Computed values

Compound  Space group  Functional  Remark  Result  observed
InGa2BAs4  P3m1, no. 156  PET-OMat-S (machine-learned potential)  -  C44 29.88 GPa; Hill-averaged Poisson ratio 0.279; Vickers hardness HV from an empirical formula 4.967 GPa; polycrystalline longitudinal sound velocity 4.555 km s⁻¹; polycrystalline shear wave velocity 2.520 km s⁻¹; elastic-constant Debye temperature TD 295.5 K  -
Cs2SnGeBr6  P4/m, no. 83  MACE-MPA-0 (machine-learned potential)  -  C44 8.10 GPa; Hill-averaged Poisson ratio 0.271; polycrystalline longitudinal sound velocity 2.961 km s⁻¹; polycrystalline shear wave velocity 1.659 km s⁻¹; elastic-constant Debye temperature TD 163.3 K  -
MgPtO2  R-3m, no. 166  SevenNet-0 (machine-learned potential)  -  C44 44.98 GPa  -
TiSiC2  P63mc, no. 186  MACE-MPA-0 (machine-learned potential)  -  C44 62.99 GPa  -
SnPbSi14  P-42m, no. 111  GFN1-xTB (tight binding)  -  C44 44.61 GPa  -
Ba2MgCrO6  P4/mmm, no. 123  CHGNet 0.3.0 (machine-learned potential)  -  C44 45.37 GPa; Hill-averaged Poisson ratio 0.304; polycrystalline longitudinal sound velocity 5.170 km s⁻¹; polycrystalline shear wave velocity 2.743 km s⁻¹; elastic-constant Debye temperature TD 382.8 K  -
In2GaSb3  P3m1, no. 156  r2SCAN meta-GGA  -  C44 22.24 GPa; Hill-averaged Poisson ratio 0.275; Vickers hardness HV from an empirical formula 3.685 GPa; polycrystalline longitudinal sound velocity 3.764 km s⁻¹; polycrystalline shear wave velocity 2.098 km s⁻¹; elastic-constant Debye temperature TD 216.4 K  -
NaCdP  P63mc, no. 186  PET-MAD-S 1.6 (machine-learned potential)  -  C44 6.75 GPa; Hill-averaged Poisson ratio 0.276; polycrystalline longitudinal sound velocity 3.853 km s⁻¹; polycrystalline shear wave velocity 2.144 km s⁻¹; elastic-constant Debye temperature TD 242.3 K  -
molybdenum diboride  P63/mmc, no. 194  PET-OMat-S (machine-learned potential)  -  C44 213.3 GPa  -
CuAu-ordered Ga2PAs  P-4m2  PET-OMAD-S+D3(BJ) (machine-learned potential)  -  C44 52.84 GPa; Hill-averaged Poisson ratio 0.276; Vickers hardness HV from an empirical formula 6.004 GPa; polycrystalline longitudinal sound velocity 5.112 km s⁻¹; polycrystalline shear wave velocity 2.845 km s⁻¹; elastic-constant Debye temperature TD 343.3 K  -
Cd4S2SeTe  R3m, no. 160  PET-OMAD-S (machine-learned potential)  -  C44 13.76 GPa  -
hexagonal-diamond germanium  -  DFT (PBE)  -  C44 33.53 GPa; Hill-averaged Poisson ratio 0.169; Vickers hardness HV from an empirical formula 6.207 GPa; polycrystalline longitudinal sound velocity 4.587 km s⁻¹; polycrystalline shear wave velocity 2.894 km s⁻¹; elastic-constant Debye temperature TD 326.1 K  Ge (3-layer polytype, Fd-3m): Debye temperature 360 K (calorimetric, fitted where Cm = half of 3R); Ge (Fd-3m): Poisson's ratio 0.28, microindentation hardness 7.644 GPa, longitudinal speed of sound 5.18 km/s (293 K), transverse speed of sound 3.1 km/s (293 K)
LaLuGa2O6  P4/mmm, no. 123  SevenNet-0 (machine-learned potential)  -  C44 19.90 GPa; Hill-averaged Poisson ratio 0.384; polycrystalline longitudinal sound velocity 5.570 km s⁻¹; polycrystalline shear wave velocity 2.421 km s⁻¹; elastic-constant Debye temperature TD 360.7 K  -
Mn2Ni4PbGa  R-3m, no. 166  MACE-MPA-0 (machine-learned potential)  -  C44 40.34 GPa; Hill-averaged Poisson ratio 0.372; polycrystalline longitudinal sound velocity 4.324 km s⁻¹; polycrystalline shear wave velocity 1.955 km s⁻¹; elastic-constant Debye temperature TD 273.8 K  -
Na6InAuS4  R-3, no. 148  PET-OMat-S (machine-learned potential)  -  C44 6.20 GPa  -
RbTlO  P4/nmm, no. 129  revPBE+D3(BJ)  doubtful: it relaxed to a cell whose proportions differ from the given one's by over 8%  C44 -3.38 GPa  -
W6PtPd  P4/mmm, no. 123  PET-OMat-S (machine-learned potential)  -  C44 168.1 GPa  -
V3CN2  R32  MACE-MPA-0 (machine-learned potential)  -  C44 93.81 GPa  -
GeSi4C5  P3m1, no. 156  PET-MAD-S 1.6 (machine-learned potential)  -  C44 146.5 GPa  -
HfNbO4  I41md  SevenNet-l3i5 (machine-learned potential)  -  C44 56.46 GPa; Hill-averaged Poisson ratio 0.353; polycrystalline longitudinal sound velocity 6.426 km s⁻¹; polycrystalline shear wave velocity 3.060 km s⁻¹; elastic-constant Debye temperature TD 440.8 K  -
iridium  -  DFT (PBE)  -  C44 260.3 GPa; Hill-averaged Poisson ratio 0.237; polycrystalline longitudinal sound velocity 5.416 km s⁻¹; polycrystalline shear wave velocity 3.180 km s⁻¹; elastic-constant Debye temperature TD 430.9 K  C44 270 GPa (0 K), Poisson's ratio 0.26 (fcc, 293 K), longitudinal speed of sound 5.38 km/s (298 K), transverse speed of sound 3050 m/s (fcc), Debye temperature 430 K (moderate-temperature value)
Ca2TiMnO6  P4/mmm, no. 123  PET-OMat-S (machine-learned potential)  not the ground state  C44 92.11 GPa  -
SnTiSSe3  P3m1, no. 156  PET-MAD-S 1.6+D3(BJ) (machine-learned potential)  -  C44 11.42 GPa; Hill-averaged Poisson ratio 0.251  -
trigonal tellurium  P3121, no. 152  revPBE+D3(BJ)  doubtful  C44 58.16 GPa; Hill-averaged Poisson ratio 0.231; polycrystalline longitudinal sound velocity 3.470 km s⁻¹; polycrystalline shear wave velocity 2.053 km s⁻¹; elastic-constant Debye temperature TD 215.8 K  C44 31.4 GPa (trigonal, adiabatic), Poisson's ratio 0.33 (hexagonal), longitudinal speed of sound 2610 m/s (hexagonal, 293 K), transverse speed of sound 1.41 km/s (polycrystal, 98% dense, ultrasonic pulse-echo), Debye temperature 153 K (trigonal)
GaAlBi2  P3m1, no. 156  PET-OMat-S (machine-learned potential)  -  C44 16.67 GPa; Hill-averaged Poisson ratio 0.267; polycrystalline longitudinal sound velocity 3.133 km s⁻¹; polycrystalline shear wave velocity 1.766 km s⁻¹; elastic-constant Debye temperature TD 180.9 K  -
FeCoNi6  P4/mmm, no. 123  SevenNet-l3i5 (machine-learned potential)  -  C44 128.6 GPa; Hill-averaged Poisson ratio 0.316; polycrystalline longitudinal sound velocity 5.958 km s⁻¹; polycrystalline shear wave velocity 3.092 km s⁻¹; elastic-constant Debye temperature TD 464.5 K  -
Sc2InGaS6  R3  SevenNet-0 (machine-learned potential)  -  C44 23.28 GPa; Hill-averaged Poisson ratio 0.354; polycrystalline longitudinal sound velocity 5.440 km s⁻¹; polycrystalline shear wave velocity 2.583 km s⁻¹; elastic-constant Debye temperature TD 313.3 K  -
hexagonal potassium bismuthide  P63/mmc, no. 194  PET-OMAD-S+D3(BJ) (machine-learned potential)  -  C44 4.87 GPa; Hill-averaged Poisson ratio 0.254; polycrystalline longitudinal sound velocity 2.596 km s⁻¹; polycrystalline shear wave velocity 1.492 km s⁻¹; elastic-constant Debye temperature TD 143.9 K  -
CoAl2  P-3m1, no. 164  SevenNet-0 (machine-learned potential)  -  C44 30.46 GPa; Hill-averaged Poisson ratio 0.419; polycrystalline longitudinal sound velocity 6.819 km s⁻¹; polycrystalline shear wave velocity 2.543 km s⁻¹; elastic-constant Debye temperature TD 359.4 K  -
ScTiSO6  P312, no. 149  MACE-MPA-0 (machine-learned potential)  -  C44 81.37 GPa  -
InGa2PBi2  I-4m2  PET-MAD-S 1.6 (machine-learned potential)  -  C44 30.14 GPa  -
Pb5SSe4  I4/mmm, no. 139  GFN1-xTB (tight binding)  -  C44 16.43 GPa; Hill-averaged Poisson ratio 0.295; polycrystalline longitudinal sound velocity 4.236 km s⁻¹; polycrystalline shear wave velocity 2.285 km s⁻¹; elastic-constant Debye temperature TD 258.4 K  -